Simulation summary

1. In2GaAs3 (Cm): PBE (remark: doubtful) elastic Debye temperature 252.4 K
2. Al1 As2 Ga2 N1 (I-4m2): PBE formation energy -0.18 eV per atom
3. Mo1 Ni1 P2 (P63/mmc), under uniaxial strain of +2.4% in the [0001] direction: PBE mean transverse strain -0.776 %
4. In5AlP5As (P3m1), +1.6% uniaxial strain along [1-100]: PBEsol lattice constant a 4.175 Å, lattice constant c 20.19 Å, density 4.577 g/cm³, mean distance to the nearest neighbour 2.509 Å, shortest distance from In to its first shell of neighbours 2.539 Å, longest distance from In to its first shell of neighbours 2.622 Å
5. KMgSb (P4/nmm), -4.5% biaxial strain in the (001) plane: LDA lattice constant a 4.508 Å, lattice constant c 8.338 Å, density 3.630 g/cm³, mean distance to the nearest neighbour 3.038 Å, shortest distance from K to its first shell of neighbours 3.422 Å, longest distance from K to its first shell of neighbours 3.738 Å [measured: unstrained KMgSb (P4/nmm): a = 4.812, c = 8.202 Å (diffraction)]
6. KYS2 (R-3m), on the lattice of KBiS2: PBE shear modulus (Hill average) 23.57 GPa, Young's modulus (Hill average) 56.95 GPa, elastic constant C11 75.62 GPa, elastic constant C12 17.13 GPa, elastic constant C13 13.22 GPa
7. orthorhombic ruthenium sesquisilicide, under +3.6% shear between [001] and [100]: PBEsol computed band gap 0.53 eV [measured: unstrained Ru2Si3 (orthorhombic, Pbcn): band gap = 0.7 eV (resistivity vs temperature)]
8. Cd1 O2 Zn1 (R3m), -1% isotropic strain within the (0001) plane: PBE lowest optical phonon at the zone centre (negative if imaginary) 62.08 cm⁻¹